CrV2O5 (chromium vanadium oxide) (space group Cc) was studied in r2SCAN+U, where its shear modulus equals 98 GPa and its E equals 256 GPa.
RbLaSiS4 (space group Pnma) was studied in r2SCAN, where its volumetric mass density equals 3.31 g/cm3, its energy above the convex hull of competing phases equals -54 meV atom⁻¹ and its crystal binding energy relative to isolated atoms equals 4.74 eV/atom. Experiment gives RbLaSiS4 (orthorhombic) a density of 3.358 g/cm³ (single crystal, X-ray density).
Within r2SCAN, LaPdCuSi2 (lanthanum palladium copper silicide) (space group I-4m2) is found to have a theoretical band gap of 0.00 eV.
CdAlBiTe (cadmium aluminum bismuth telluride) (space group R3m) was studied in HSE06 (remark: without spin-orbit coupling), where its theoretical band gap equals 0.58 eV.
Ag2MgSiS4 (space group Pc) was studied in HSE06, where its theoretical band gap equals 3.17 eV.
Mn3Ni12Sb (space group Im-3m) was studied in r2SCAN, where its volume equals 11.5 Å³/atom.
Within r2SCAN+rVV10, InTe (indium telluride) (space group I4/mmm) is found to have a theoretical band gap of 0.00 eV. Measurements on InTe (tetragonal TlSe-type, I4/mcm) find a band gap of 0.4 eV (77 K, scanning tunnelling spectroscopy).
Within a search for hops corrected in HSE06 (with a learned potential, which alone relaxed some or all structures), Lu2Mn2O7 (lutetium manganese oxide) (space group Fd-3m) is found to have a copper interstitial migration energy along the most favorable pathway (HSE06) of 1.974 eV.
BaSnS3 (barium tin sulfide) (space group Pnma) was studied in HSE06 with spin-orbit coupling, where its theoretical band gap equals 1.68 eV.
NiAu(CN)4 (space group Cmcm) was studied in HSE06, where its theoretical Eg^dir equals 2.71 eV and its theoretical Eg (with SOC) equals 2.55 eV.
CuGa14AlO24 (space group P1) was studied in r2SCAN (remark: the magnetic order is undecided), where its magnetic moment per atom equals 0.05 μB per atom.
Ag2MgGeTe4 (001) (space group I-42m) was studied in r2SCAN+rVV10, where its ionization potential equals 5.17 eV.
Ca2CdP2 (calcium cadmium phosphide) (space group Cmc21) was studied in HSE06, where its theoretical Eg^dir equals 2.05 eV and its theoretical Eg (with SOC) equals 2.01 eV. As measured, it has an optical gap of 1.98 eV (at an unstated temperature, by optical measurements).
Si2BSb (112) (space group I-42d) was studied in r2SCAN, where its surface energy per unit area equals 1.12 J/m².
Within r2SCAN, the (010) facet of LaMoO5 (lanthanum molybdenum oxide) (space group P21/c) is found to have an ionization potential of 7.12 eV.
In3O4 (indium oxide) (space group Fd-3m) was studied in r2SCAN, where its formation energy from the elements equals -1.65 eV/atom.